Computed values

Calculations on Nb [Im-3m] with WC yield a density of states N(E) averaged over approximately E_F ± 0.4 eV of 1.356 states/eV per atom. With PBE, we obtain for C substituting for N (site 2 of 3) in Ti5NbN6 [P-3m1] (4.17% C) a density of states N(E) averaged over approximately E_F ± 0.4 eV of 0.427 states/eV per atom. With PBEsol, we obtain for a neutral silicon monovacancy (V_Si) (site 3 of 5) in Ge2Si5C [No. 6] (calculated in a cell of 32 atoms) a density of states N(E) averaged over approximately E_F ± 0.4 eV of 0.232 states/eV per atom. Calculations on 2H-barium cobaltite [No. 194] with PBE yield a density of states N(E) averaged over approximately E_F ± 0.4 eV of 0.436 states/eV per atom, a spin polarization near the Fermi level of -76.80 % and a largest single-site spin moment (m_max) of 0.771 μB. Experimentally, BaCoO3 (P63/mmc) has an ordered moment of 0.53 μB (for Co, by neutron diffraction, on a powder). With r2SCAN+rVV10, we obtain for MoB2 [P63/mmc] a density of states N(E) averaged over approximately E_F ± 0.4 eV of 0.270 states/eV per atom. Calculations on Au2TlGa3 [No. 42] with PBE yield a density of states N(E) averaged over approximately E_F ± 0.4 eV of 0.372 states/eV per atom. With PBEsol, we obtain for a neutral sodium-on-arsenic antisite defect (Na_As) in sodium iron arsenide [No. 129] (calculated in a cell of 24 atoms) (remark: doubtful) a density of states N(E) averaged over approximately E_F ± 0.4 eV of 0.590 states/eV per atom, a spin polarization near the Fermi level of -13.02 %, a total spin moment per cell of 4.462 μB and a largest single-site spin moment (m_max) of 2.104 μB. With PBE, we obtain for NaAgSc2Te4 [No. 123] a density of states N(E) averaged over approximately E_F ± 0.4 eV of 0.309 states/eV per atom.